Simulation summary

Crystal & Symmetry & Case & Functional & Remark & Result & experiment \\
\hline
CoCN2 & P63/mmc & - & GGA-PBEsol & - & formation energy from the elements 0.22 eV per atom & - \\
SrMgAu2Sn & I-4m2 & - & r²SCAN & without LO-TO splitting & highest phonon wavenumber at q = 0 (without LO–TO splitting) 221 cm-1 & - \\
A-La2O3 & - & - & DFT-LDA & - & cell volume per atom 15.6 Å³/atom & La2O3 (Ia-3): volume 18.62 Å³/atom (diffraction) \\
Ba2CaF6 & Immm & at the lattice parameters of Ba2PbF6 & HSE & - & theoretical minimum vertical band gap 8.410 eV & - \\
Ge6SiC & P3m1 & - & GFN1-xTB (tight binding) & - & minimum optical phonon frequency ω_min at the Γ point (imaginary modes negative) 44.20 cm-1 & - \\
BaAg2InSn & Imm2 & - & PET-OMat-S (machine-learned potential) & without LO-TO splitting & highest phonon wavenumber at q = 0 (without LO–TO splitting) 146 cm-1 & - \\
BaCuSi & P6_3/mmc & - & PET-OMat-S (machine-learned potential) & - & formation energy from the elements -0.24 eV per atom & - \\
MgLaMn2Al & F222 & - & GGA-PBEsol & - & unit-cell edge length a 6.044 Å; length of lattice vector b 6.049 Å; volumetric mass density 5.305 g/cm3; ⟨dNN⟩ 2.475 Å; mean La–neighbor distance (16 nearest neighbors) 3.258 Å & - \\
SbSeCl & P2_1/m & at the lattice parameters of AsSeCl & rVV10 & - & ⟨dNN⟩ 2.780 Å; average Sb-site bond length (6 nearest neighbors) 2.823 Å & - \\
ordered Al0.5In0.5Se & Cm & - & BEEF-vdW & - & cell volume per atom 24.5 Å³/atom & - \\
MgYScIn & F-43m & - & PET-OMAD-S (machine-learned potential) & - & formation energy from the elements -0.34 eV per atom & - \\
BaRuAs2 & R-3m & - & r²SCAN & doubtful & average Fermi velocity 3.185 10⁵ m/s & - \\
Ru3CoNi2 & Pmmm & at the lattice parameters of Fe3CoNi2 & r²SCAN & - & density of states within about 0.2 eV of the Fermi energy 0.974 states/eV per atom; spin polarization around the Fermi energy -7.74 %; largest atomic spin magnetic moment 1.429 μB & - \\
BaSrTlTaO6 & F-43m & - & r2SCAN+D3(BJ)-ATM & doubtful: the cell and its end members may not have kept one structure & alloy formation enthalpy from the Fm-3m parent compounds Sr2TlTaO6 and Ba2TlTaO6 3.094 meV/atom & - \\
SrO3 & Aea2 & +4.5% shear, axes [100] and [010] & BLYP & - & theoretical minimum vertical band gap 2.388 eV & - \\
In4AlSb3P2 & Cm & - & DFT-LDA & - & alloy formation enthalpy from the Imm2 parent compounds In4AlSb5 and In4AlP5 30.89 meV/atom & - \\
MgHg6Te7 & R3m & uniaxial [0001] strain of -0.8% & GGA-PBEsol & - & total energy per atom referenced to zero strain 0.327 meV/atom; longitudinal stress in uniaxial tension (+) or compression (−) -0.389 GPa & - \\
Sr2TiRuO6 & Fm-3m & - & r2SCAN+SOC & - & theoretical bandgap 0.00 eV & - \\
HfTi3CN3 & Pm-3m & - & GGA-PBEsol & without LO-TO splitting & highest phonon wavenumber at q = 0 (without LO–TO splitting) 622 cm-1 & - \\
Hg3HfTi2N6 & C2/m & - & GGA-PBEsol & - & formation energy from the elements -0.59 eV per atom & - \\
SnGeBi2Te5 & R3m & - & r2SCAN+rVV10 & - & theoretical minimum vertical band gap 0.404 eV & - \\
Li2Ga & Cmcm & - & OFR2 & - & density of states within about 0.2 eV of the Fermi energy 0.229 states/eV per atom & - \\
ordered Ta0.75Nb0.25N & P-6m2 & - & rev-vdW-DF2 & - & density of states within about 0.2 eV of the Fermi energy 0.051 states/eV per atom & - \\
SrMgAg5 & I-4m2 & - & HSE12s & - & density of states within about 0.2 eV of the Fermi energy 0.368 states/eV per atom & - \\